Calculated properties

CsRb<sub>4</sub>I<sub>5</sub> (space group Immm), (001)-oriented surface, t<sub>film</sub> = 13.0 Å / optB88-vdW / calculated smallest direct gap: 3.190 eV
Ca<sub>2</sub>HgBr<sub>6</sub> (space group C2/m) / HSE12s+SOC / calculated smallest direct gap: 3.275 eV
Ag2CdSiS4 (space group I-42m), (100) surface, 11.0 Å film / HSE12 / calculated smallest direct gap: 2.529 eV [experiment: bulk Ag2CdSiS4 (Pmn21): band gap 2.56 eV (powder, diffuse reflectance)]
Hf2ZrS4Se2 (space group C2), sheet, 3 layers / HSE06+D3 / calculated smallest direct gap: 2.149 eV
Ag<sub>2</sub>AlF<sub>5</sub>, (010) thin film, roughly 14 angstroms thick, using the ordered phase's crystallographic axes, outermost fluorine atoms replaced by chlorine / HSE / calculated smallest direct gap: 2.738 eV
Sb<sub>2</sub>SSe<sub>2</sub> (space group R3m) / r²SCAN+rVV10 / calculated smallest direct gap: 0.603 eV [experiment: Sb2SSe2 (alloy, Pnma): band gap 1.25 eV (nanostructure, optical absorption)]
Ti<sub>2</sub>Te<sub>3</sub> (space group C2/m), (010)-oriented surface, t<sub>film</sub> = 3.7 Å / HSE12s / calculated smallest direct gap: 1.294 eV
SrSbO<sub>2</sub>Cl (space group Cmcm), (100)-oriented surface, t<sub>film</sub> = 5.6 Å / HSE / calculated smallest direct gap: 3.188 eV
Fr<sub>2</sub>NbSeBr<sub>5</sub> (space group I4mm) / GGA-PBEsol / calculated smallest direct gap: 1.342 eV
CsClF<sub>6</sub> (space group R-3) / HSE / calculated smallest direct gap: 4.808 eV
HfPdSi (space group P21/m), (010) surface, 3.9 Å film / HSE / calculated smallest direct gap: 0.497 eV
hexagonal diamond silicon, (10-11)-oriented surface, 4.4 Å thick hydrogen-passivated film / HSE / calculated smallest direct gap: 2.700 eV / surface energy relative to the bulk and H2 molecules: 0.260 J/m² [experiment: bulk Si (Fd-3m): smallest direct gap 3.4 eV (298 K, at Γ)]
SbSeCl (space group P3m1) / evGW0@r²SCAN / calculated smallest direct gap: 1.619 eV
Cu2CdGeS4 (space group I-42m), (100) surface, 13.6 Å film / HSE / calculated smallest direct gap: 1.671 eV [experiment: bulk Cu2CdGeS4 (orthorhombic, Pmn21): band gap 2.05 eV]
HfSeTe (space group Cm) / HSE06+D3(BJ) (remark: doubtful) / calculated smallest direct gap: 0.476 eV
YScIn<sub>2</sub>N<sub>4</sub> (space group P2<sub>1</sub>/m) / HSE / calculated smallest direct gap: 2.222 eV
InSbTe4 (space group C2/m), (010) surface, 6.5 Å film / r²SCAN / calculated smallest direct gap: 0.241 eV
KCaAs (space group P4/nmm) / HSE / calculated smallest direct gap: 2.225 eV
Cs<sub>2</sub>KI<sub>3</sub> (space group P-3m1), (11-20)-oriented surface, t<sub>film</sub> = 7.9 Å / HSE12s / calculated smallest direct gap: 4.160 eV
Ca<sub>2</sub>PbBr<sub>6</sub> (space group P-31m) / LDA / calculated smallest direct gap: 3.547 eV
In4NP3 (space group P3m1), (11-20) surface, 6.0 Å film / BEEF-vdW / calculated smallest direct gap: 0.793 eV
Cs<sub>2</sub>PbCl<sub>2</sub>Br<sub>2</sub> (space group I4/mmm), (100)-oriented surface, t<sub>film</sub> = 14.0 Å / GGA-PBEsol / calculated smallest direct gap: 2.680 eV
Cs<sub>3</sub>Cl<sub>2</sub>Br (space group P-3m1) / HSE / calculated smallest direct gap: 5.652 eV
Na<sub>5</sub>InO<sub>4</sub> (space group Pmmn), (010)-oriented surface, t<sub>film</sub> = 3.8 Å / HSE / calculated smallest direct gap: 2.009 eV